We ran TM on YMnFeGe2 (I-4m2) and found that its magnetic moment is 0.85 μB/atom.
We ran WC on AuCrS2 (R-3m) (-1% biaxial strain parallel to (10-10)) and found that its magnetic moment is 0.00 μB/atom.
We ran HISS on orthorhombic MnNbTa (#74) (remark: doubtful: the cell isn't fully relaxed) and found that its magnetic moment is 0.78 μB/atom.
When CdNiC2O6 (R-3) (-1% biaxial strain in the (0001) plane) is calculated with GGA-PBEsol, the magnetic moment is 0.20 μB/atom.
We ran SCAN on ScPtNi2 (P4/mmm) (at 10 GPa) and found that its magnetic moment is 0.18 μB/atom.
We ran DD-RSH-CAM on tetragonal GdOBr (gadolinium oxybromide) (#129) and found that its magnetic moment is 2.33 μB/atom.
When cubic FeBaO$_{3}$ (#221) (under biaxial strain of -1.2% in the (111) plane) is calculated with GGA-PBEsol, the magnetic moment is 0.69 μB/atom. When unstrained FeBaO3 (cubic perovskite, Pm-3m) is measured, the saturation moment per atom is 0.7 μB (powder, in a saturating field, magnetisation).
When L12 Pt$_{3}$Cr (#221) (ε$_{biax}$ = +2.25% in the (110) plane, all other strains zero) is calculated with HSE, the magnetic moment is 0.70 μB/atom. Measurements on unstrained Cr0.25Pt0.75 (Pm-3m) find a saturation moment per atom of 0.63 μB (spontaneous magnetization).
When Co2AuIn (P4/mmm) is calculated with LDA, the magnetic moment is 0.44 μB/atom.
We ran GGA-PBEsol on L12 Pt$_{3}$Mn (under biaxial strain of +1.6% in the (110) plane) and found that its magnetic moment is 1.06 μB/atom. In the lab, unstrained Pt3Mn (Cu3Au type, Pm-3m) shows a saturation moment per atom of 1.01 μB (0 K, ordered state).
We ran GGA-PBEsol on monoclinic Cu$_{2}$FeCd$_{3}$O$_{6}$ (#12) and found that its magnetic moment is 0.29 μB/atom.
When monoclinic Cr$_{2}$VTi$_{3}$N$_{6}$ (#12) is calculated with HSE, the magnetic moment is 0.58 μB/atom.
We ran M05-2X on rhombohedral FeLiO$_{3}$ (#148) and found that its magnetic moment is 0.00 μB/atom.
When monoclinic Ni$_{2}$FeS$_{4}$ (#12) is calculated with r²SCAN (remark: doubtful), the magnetic moment is 0.27 μB/atom.
We ran r²SCAN on LaBiRuAlO6 (R3) (at 6 GPa) and found that its magnetic moment is 0.10 μB/atom.
When trigonal MnMgTeO$_{6}$ (#149) is calculated with PBEsol+SOC (remark: not the ground state), the magnetic moment is 0.33 μB/atom.
We ran SCAN+rVV10 on α-bismuth ferrite and found that its magnetic moment is 0.00 μB/atom. When BiFeO3 (perovskite) is measured, the saturation moment per atom is 0.01 μB (in a saturating field, 5 K, weak ferromagnetism of canted antiferromagnet, epitaxial film, SQUID magnetometry).
When Mg3MnO4 (Pm-3m) is calculated with LDA, the magnetic moment is 0.00 μB/atom.
When tetragonal AlMn$_{2}$ScMg (#119) is calculated with GGA-PBEsol, the magnetic moment is 0.42 μB/atom.
When orthorhombic CoPt$_{2}$W (#65) is calculated with GGA-PBEsol, the magnetic moment is 0.55 μB/atom.
When Co3CuN (Pm-3m) is calculated with HSE12, the magnetic moment is 1.13 μB/atom.
We ran BEEF-vdW on rhombohedral RePbF$_{6}$ (#148) and found that its magnetic moment is 0.38 μB/atom.
We ran HISS on K2TiH5 (P4/mmm) and found that its magnetic moment is 0.00 μB/atom.
We ran GGA-PBEsol on tetragonal Ni$_{2}$PtMn (#119) and found that its magnetic moment is 0.77 μB/atom.